Simulation summary

Crystal & Space group & Method & Cell volume per atom [A^3/atom] & experiment \\
\hline
Nb3C2 & P-3m1, no. 164 & r²SCAN+SOC & 13 & - \\
Zn2SSe & P-4m2 & DFT-r2SCAN & 21 & - \\
ordered HgS0.8Te0.2 & I-4m2, no. 119 & SevenNet-0 (machine-learned potential) & 29 & - \\
RuSe2 (ruthenium diselenide) & Pnnm, no. 58 & PET-MAD-S 1.6 (machine-learned potential) & 18 & RuSe2 (Pa-3): volume 17.41 Å³/atom (diffraction) \\